Ca<sub>3</sub>Pd<sub>2</sub>Ga<sub>3</sub>Ge (P31m, No. 157), neutral Ge antisite on the Ga site, calculated in a cell of 27 atoms by r2SCAN → avg. 1NN radial relaxation around the defect (+ outward, − inward) -0.002 Å, maximum host-atom displacement Δr<sub>max</sub> 0.041 Å
wurtzite GaP (P6<sub>3</sub>mc, No. 186), Ga-site Ni, 1 in every 18 substituted by HSEsol → calculated largest eigenvalue gap in the neighborhood of the Fermi level 0.886 eV; vs experiment: GaP (P63mc): band gap = 2.19 eV (nanostructure, film, 10 K, photoluminescence excitation)
Zr<sub>5</sub>Zn<sub>4</sub>Ga (P4/mmm, No. 123) by HSE06 → calculated band gap 0.00 eV
Ta<sub>11</sub>TiAl<sub>3</sub>C<sub>9</sub> (Cm, No. 8), distant dopant pair by vdW-DF-C09 → density of states within about 0.4 eV of the Fermi energy 0.277 states/eV per atom
VMo (Fd-3m, No. 227), (110) facet, 17.2 Å thick by PET-OMAD-S (machine-learned potential) → surface formation energy 2.91 J m⁻²
MgScCo<sub>4</sub>B<sub>4</sub> (P4/mmm, No. 123), neutral Sc vacancy defect, pure-element reservoirs, 40-atom supercell by optB88-vdW (remark: doubtful: it includes the strain energy of another functional's geometry) → formation enthalpy 4.14 eV
Ba<sub>2</sub>Si<sub>3</sub>O<sub>8</sub> (P2<sub>1</sub>/c, No. 14), (100) facet, 12.4 Å thick by r2SCAN+D4 → calculated E<sub>g</sub> (direct) 4.610 eV
TiAl3-type TaPd<sub>3</sub>, Pd-site Sc (site 1 of 2), 1 in every 27 substituted by HSE06 → substitution energy E<sub>sub</sub> 1.02 eV
ordered HfTa<sub>0.5</sub>Nb<sub>0.5</sub>CrN<sub>3</sub> (C2, No. 5) by r2SCAN (remark: doubtful) → atomic volume 10.6 Å³ per atom
AsSBr (P2<sub>1</sub>/m, No. 11), 2D sheet, 3-layer by HSE06+D3 → energy of cleavage 0.18 J m⁻²
NiSe (P-3m1, No. 164) by HSE06 → density of states within about 0.2 eV of the Fermi energy 0.588 states/eV per atom, mean Fermi velocity ⟨v<sub>F</sub>⟩ 4.969 10⁵ m/s
Ba5Ag3 (P63/mcm), La substituting for Ba (14-fold site), 1 in 20 by r2SCAN → density of states within about 0.4 eV of the Fermi energy 1.009 states/eV per atom